Simulation summary

Crystal & Symmetry & System & Functional & Remark & Result & experiment \\
\hline
B2 NiAl & Pm-3m & - & PBE & - & elastic modulus C$_{44}$ 117.2 GPa; Poisson's ratio (Voigt–Reuss–Hill average) 0.304; longitudinal acoustic velocity (polycrystalline average) 6.583 km/s; isotropic aggregate V$_S$ 3.494 km/s; Debye temperature from elastic constants 506.1 K & C44 112 GPa (B2, single crystal, 298 K), Poisson's ratio 0.313 (polycrystal, 295 K) \\
Al$_3$B$_5$N$_8$ & Amm2, #38 & - & rev-vdW-DF2 & - & effective mass of electrons 0.52 m_0 & - \\
ordered In$_{0.75}$Ga$_{0.25}$P & P-43m, #215 & - & PBEsol & - & E$_f$ -0.2 eV/atom & - \\
ScTlS$_2$ & P6$_3$/mmc, #194 & - & PBEsol & - & static dielectric constant 28 & - \\
NbWS$_3$Se & P3m1, #156 & biaxially strained by +2.4% in the (0001) plane, cell otherwise fixed & PBE+D3(BJ) & doubtful: the average over energy may be far from the value at the Fermi level itself, and can even change the other way & N(E) within ~0.2 eV of E$_F$ 0.471 states/eV per atom & - \\
Ag2CrO4 & Cmcm & - & HSEsol & - & calculated minimum direct band gap 2.162 eV & - \\
FeCo$_3$ & P-3m1, #164 & P-3m1-ordered, unlike-pair fraction 25% & MACE-MPA-0 (machine-learned potential) & - & mean atomic volume 11 Å³ per atom & - \\
BiSb3Te6 & - & sheet & PBEsol & doubtful & directionally averaged hole effective mass (harmonic mean) 0.611 m_0 & - \\
ordered Hf$_{0.5}$Zr$_{0.5}$SSe & Cm, #8 & uniaxial strain ∥ [001]: +0.75% & PBE & doubtful & effective mass of electrons 0.49 m_0 & - \\
ordered Mg$_{0.25}$Cd$_{0.25}$Zn$_{0.5}$O & Amm2, #38 & uniaxial strain ∥ [010]: -0.8% & PET-OMat-S (machine-learned potential) & - & strain energy 0.258 meV atom⁻¹; uniaxial tensile stress (negative in compression) -0.739 GPa & - \\
CuHg$_3$ & I4/mmm, #139 & - & PBE & doubtful: it includes the strain energy of another functional's geometry & energy relative to the Pm-3m phase -3.39 meV atom⁻¹ & - \\
MgZn$_5$O$_6$ & P3m1, #156 & uniaxial strain ∥ [1-100]: +2% & r²SCAN & - & average strain perpendicular to the loading direction -0.691 % & - \\
MgCd$_3$Zn$_3$O$_7$ & Cm, #8 & uniaxial strain ∥ [001]: +0.8% & PBE & - & mean atomic volume 14 Å³ per atom & - \\
ZrVGe$_4$ & F222, #22 & - & SevenNet-0 (machine-learned potential) & - & wavenumber of the lowest-lying optical phonon at the Brillouin zone centre (negative if imaginary) 65.82 cm-1 & - \\
PbSnO3 & C2/m & - & MACE-MPA-0 (machine-learned potential) & - & mean atomic volume 15 Å³ per atom & PbSnO3 (Fd-3m): volume 15.39 Å³/atom (diffraction) \\
CrCl$_3$ & - & atomically thin sheet, isotropic in-plane strain of +2% & PBEsol & - & mean nearest-neighbour (NN) spacing 2.336 Å; vertical height h between the lowest and highest atoms 2.609 Å; shortest bond length from Cr to its first coordination sphere 2.336 Å; longest Cr bond length in the first coordination shell 2.336 Å & - \\